First-principles data

PW91 gives HfTaN2 (hafnium tantalum nitride) [Amm2, no. 38] (uniaxially strained by +3% along [001]) a calculated band gap E_g of 0.00 eV.
DFT-PBEsol predicts that V6GeAl [Pm-3, no. 200] has a calculated band gap E_g of 0.00 eV.
hybrid DFT (HSE06) predicts that SnWO5 [Pmc21] (+3% biaxial strain in the (100) plane) has a calculated band gap E_g of 3.64 eV.
DFT-PBE gives KSn3P3 (potassium tin phosphide) [Pnma, no. 62] (under uniaxial strain of -3.6% in the [010] direction, other dimensions fixed) a calculated band gap E_g of 1.23 eV.
GW (G0W0@PBE) predicts that Ga2AlN3 (gallium aluminum nitride) [P3m1, no. 156] (+4.5% biaxial strain parallel to (0001), zero out-of-plane strain) has a calculated band gap E_g of 2.75 eV. When Ga2AlN3 (alloy, P63mc) is measured, the band gap is 4.09 eV (film, photoluminescence peak).
WC predicts that ScAl3N4 [P3m1] has a calculated band gap E_g of 2.99 eV.
DFT-PBEsol gives a free-standing 2D crystal of tungsten diselenide (WSe2) a calculated band gap E_g of 1.68 eV.
DFT (LDA) predicts that intermetallic RuNiGaAl [P4mm, no. 99] (ε_biax = -3% in the (001) plane) has a calculated band gap E_g of 0.00 eV.
DFT-PBE predicts that MgZnGeO4 [Imma, no. 74] (uniaxially strained by +2% along [100]) has a calculated band gap E_g of 1.85 eV.
GW (G0W0@PBE) gives SnGeS2 [Pmn21] (at 8 GPa) a calculated band gap E_g of 0.58 eV.
hybrid DFT (HSE06) gives ScInO3 (scandium indium oxide) [R-3, no. 148] (ε_biax = +0.5% in the (0001) plane) a calculated band gap E_g of 4.51 eV.
DFT-PBE predicts that CaHfNi2C2 [P-4m2] (-3% biaxial strain in the (001) plane, other dimensions held) has a calculated band gap E_g of 0.00 eV.
DFT-PBEsol predicts that AgS [C2/c] has a calculated band gap E_g of 0.00 eV.
rVV10 gives GeScSb3S7 [P3m1, no. 156] a calculated band gap E_g of 0.68 eV.
DFT-PBEsol predicts that orthorhombic lanthanum tantalate (ε_biax = +2.4% in the (001) plane) has a calculated band gap E_g of 3.11 eV.
LDA (VWN) predicts that Sc2Ge2Te5 [P-3m1] has a calculated band gap E_g of 0.63 eV.
DFT-PBEsol predicts that MnFeIn4O8 (manganese iron indium oxide) [F-43m, no. 216] (+2% biaxial strain parallel to (001), zero out-of-plane strain) (remark: not the ground state) has a calculated band gap E_g of 0.00 eV.
rev-vdW-DF2 gives ScGe2SbTe5 [P3m1, no. 156] a calculated band gap E_g of 0.38 eV.
DFT (r2SCAN) predicts that W6AlSiC4 [P-6m2, no. 187] (uniaxially strained by -1% along [1-100]) has a calculated band gap E_g of 0.00 eV.
r²SCANh gives Pb2TiSnO6 (lead titanium tin oxide) [Amm2, no. 38] a calculated band gap E_g of 3.34 eV.
GFN1-xTB (tight binding) gives bronze-phase titanium dioxide (ε_biax = -1.2% in the (010) plane) a calculated band gap E_g of 2.08 eV. When TiO2 (TiO2 (B), C2/m) is measured, the band gap is 3.0 eV (n-type).
DFT (r2SCAN) gives MgHfTa2O8 [P2] (on the lattice of MgTiTa2O8) a calculated band gap E_g of 4.48 eV.
DFT-PBEsol predicts that In2AlAsSb2 [P3m1, no. 156] (ε_biax = +0.8% in the (0001) plane) has a calculated band gap E_g of 0.00 eV.
hybrid DFT (HSE06) predicts that SnPtS2Se2 [Imm2, no. 44] has a calculated band gap E_g of 1.29 eV.
WC gives STO (SrTiO3) [R3m, no. 160] (remark: doubtful) a calculated band gap E_g of 1.81 eV. When SrTiO3 (cubic perovskite, Pm-3m) is measured, the band gap is 3.2 eV.
vdW-DF predicts that CdInAlO4 [Imma] (+2.25% shear strain between [001] and [100]) has a calculated band gap E_g of 1.57 eV.
DFT (LDA) gives intermetallic TiTaW2Co12 [Amm2, no. 38] (ε_biax = -0.75% in the (001) plane) a calculated band gap E_g of 0.00 eV.
HSE06@PBE gives ZrSi2O6 [C222, no. 21] a calculated band gap E_g of 6.79 eV.
DFT-PBE gives ScTiO3 (scandium titanium oxide) [R-3c, no. 167] (with the lattice vectors of ScYO3) a calculated band gap E_g of 0.00 eV.
DFT-PBEsol gives Sn2Si3Ge5 [C2] (-1% uniaxial strain along [100]) a calculated band gap E_g of 0.30 eV.
PBE+D3(BJ) gives sinoite (disilicon dinitride oxide) (ε_biax = -1% in the (100) plane) a calculated band gap E_g of 5.26 eV.
GW (G0W0@PBE) predicts that In2GaAlO6 (indium gallium aluminum oxide) [P-6m2, no. 187] has a calculated band gap E_g of 3.07 eV.